compound, symmetry, system, theory, remark, result, experiment
rock-salt cadmium(II) oxide, -, "In on the Cd site (In_Cd), 1-in-16 replacement", DFT-LDA, -, density of states within about 0.4 eV of the Fermi level 0.035 states/eV per atom, -
β-lithium aluminide, Fd-3m, -, DFT (PBEsol), doubtful: it includes the strain energy of another functional's geometry, formation energy -0.2 eV per atom, formation enthalpy -48.1 kJ/mol (298 K)
HfSeTe, P-3m1, "sheet, 1 layer", DFT (r2SCAN), doubtful, work function 4.8 eV, -
Ta2NbC3, Immm, "(010) surface, 4.4 Å film", DFT (PBE), doubtful, density of states within about 0.2 eV of the Fermi level 0.337 states/eV per atom, -
Zr2TiNb3, P-6m2, -, PET-OMAD-S (machine-learned potential), -, formation energy 0.2 eV per atom, -
HgZn5Te6, Cm, "(010) facet, 13.0 Å thick film", DFT (r2SCAN), -, surface energy 0.3 J/m², -
strontium (Sr), Fm-3m, "(001) facet, 15.0 Å thick film", r2SCAN+D3(BJ), -, work function 2.6 eV, "Sr (fcc, Fm-3m): work function 2.74 eV (photoelectric)"
Zr3MoN4, P-6m2, "Hf on the Zr site (Hf_Zr) (site 2 of 2), 1-in-12 replacement", rSCAN, -, density of states within about 0.4 eV of the Fermi level 0.499 states/eV per atom, -
Al3InSb3N, R3m, -, rev-vdW-DF2, -, volume 25 Å³ per atom, -
ordered Hf0.25Ti0.75, Imm2, "(100) facet, 7.5 Å thick film", DFT (PBEsol), -, work function 3.3 eV, -
monoclinic AlNbO4, C2/m, "(100) surface, 11.7 Å film", DFT (PBE), -, mean distance to the nearest neighbour 1.871 Å; distance between the film's outermost nuclei 10.24 Å; shortest distance between two atoms 1.786 Å, -
ReRu3, P6_3/mmc, "neutral Ru monovacancy (V_Ru), Re-rich limit, 24-atom supercell", PET-OMAD-S (machine-learned potential), -, formation energy 3.1 eV, -
ScAlCTe, R3m, "(11-20) surface, 7.6 Å film", DFT (PBEsol), -, computed smallest direct gap 0.853 eV, -
CuC2N2S2, P-1, -, r2SCAN+D3(BJ), -, density of states within about 0.4 eV of the Fermi level 0.237 states/eV per atom, -
B1 magnesia, -, "(110) facet, 9.0 Å thick film", HSE06@PBE, -, electron affinity 2.4 eV, MgO (Fm-3m): electron affinity 1 eV
MgZnBr4, C2/m, "sheet, 1 layer", HSE06@PBE, -, computed band gap 4.7 eV, -
Y3Al2InN6, P3m1, -, DFT (PBE), doubtful: it includes the strain energy of another functional's geometry, energy of mixing from YAlN2 and YInN2 in the P3m1 structure 17.28 meV/atom, -
Ti2HfCN2, P3m1, "neutral Ti vacancy (next to 3 C and 3 N), 24-atom cell, from the pure elements", PET-OMat-S (machine-learned potential), -, formation energy 5.3 eV, -
magnesium telluride (MgTe), Fm-3m, "neutral Mg monovacancy (V_Mg), supercell size: 54 atoms", DFT (PBE), -, mean outward shift of the defect site's first shell of neighbours 0.079 Å; largest shift of a host atom 0.079 Å, -
LaBr2Cl, Pm, "Ca substituting for La (next to 7 Br and 2 Cl), 25% Ca", DFT (r2SCAN), -, lattice constant a 7.850 Å; lattice constant b 4.349 Å; lattice constant c 8.146 Å; mean distance from the doped site to its 9 nearest neighbours 3.082 Å; change in volume per atom 0.554 %, -
LiMg2Ag, Fm-3m, "(110) facet, 4.7 Å thick film", SevenNet-l3i5 (machine-learned potential), -, surface energy 0.5 J/m², -
WMoGeSi3, Amm2, "(010) facet, 9.1 Å thick film", DFT (r2SCAN), -, surface energy 2.2 J/m², -
ordered Hg0.8Zn0.2S, R3m, "(11-20) facet, 8.3 Å thick film", r2SCAN+D3(BJ), -, ionization potential 5.9 eV, -
massicot (lead monoxide), -, "two-dimensional structure, 3L", PBE0@PBE, -, electron affinity 2.0 eV, -
strontium iron arsenide (SrFe2As2), I4/mmm, "(101) facet, 3.8 Å thick film", DFT (PBEsol), doubtful, electron affinity 4.3 eV, -
2H-molybdenum(IV) selenide, P6_3/mmc, "Al on the Mo site (Al_Mo), +3% (0001) epitaxial strain, dopant fraction 1/8", PBE+D3(BJ), -, lattice constant a 3.377 Å; lattice constant c 12.51 Å; mean distance from the doped site to its 6 nearest neighbours 2.552 Å; change in volume per atom -0.525 %, -
1T-hafnium disulphide, -, "two-dimensional structure, 1 layer thick", DFT-LDA, -, ionization potential 6.5 eV, -
NbW3Se8, P-6m2, "I on the Se site (I_Se) (site 2 of 4), 1-in-24 replacement", DFT (r2SCAN), doubtful: it includes the strain energy of another functional's geometry, substitution energy 1.9 eV, -
ordered Ga0.5Al0.5Sb, P3m1, "(11-20) facet, 11.0 Å thick film", RPBE, -, electron affinity 3.8 eV, -
ordered PtGe0.25Si0.75, Pm, "neutral Pt monovacancy (V_Pt) (site 3 of 4), 32-atom host supercell, chemical potentials taken from the elemental phases", DFT (PBE), doubtful: it includes the strain energy of another functional's geometry, formation energy 1.2 eV, -
Hg2Zn2S3Se, P3m1, "neutral Zn-on-Hg antisite defect (Zn_Hg) (next to 1 S and 3 Se), 32-atom host supercell, chemical potentials taken from the elemental phases", DFT (r2SCAN), -, formation energy -1.5 eV, -
ilmenite zinc tin trioxide, -, -, DFT (PBEsol), -, density 6.729 g/cm³; mean distance to the nearest neighbour 2.033 Å; lattice constant a 5.315 Å; lattice constant c 14.04 Å; mean distance from Zn to its 6 nearest neighbours 2.157 Å, "a = 5.284, c = 14.091 Å (powder, X-ray diffraction)"